With WC, we obtain for ordered PbS₀.₅Se₀.₅ in P4/nmm (remark: doubtful: the result may owe much to the strain of another method's geometry) a computed band gap of 0.28 eV. Measurements on PbS0.5Se0.5 (alloy, Fm-3m) find a band gap of 0.33 eV (300 K).
With rev-vdW-DF2, we obtain for ordered W₀.₅Mo₀.₅Te₂ in P3̄m1 (-1.5% biaxial strain in the (0001) plane) a lattice constant a of 3.482 Å, a lattice constant c of 28.39 Å, a density of 8.804 g/cm³, a mean distance to the nearest neighbour of 2.725 Å, a shortest distance from W to its first shell of neighbours of 2.728 Å and a longest distance from W to its first shell of neighbours of 2.728 Å.
With r2SCAN, we obtain for wurtzite InAs in P63mc a lowest optical phonon at the zone centre (negative if imaginary) of 42.02 cm⁻¹.
With r2SCAN, we obtain for TaZrMo4 in F-43m (at 10 GPa) a density of states within about 0.2 eV of the Fermi level of 0.568 states/eV per atom.